{"formula": "tetragonal V2O5 (vanadium pentoxide)", "sg": "I4/m", "xc": "r2SCAN+D4", "volume [Å³/atom]": 16.7, "measured": "V2O5 (Pmmn): volume = 12.65 Å³/atom (diffraction)"}
{"formula": "monoclinic ReMo2Ti2ScCu12Cs6Te8Se12S4", "sg": "Pm", "xc": "r2SCAN", "volume [Å³/atom]": 28.9}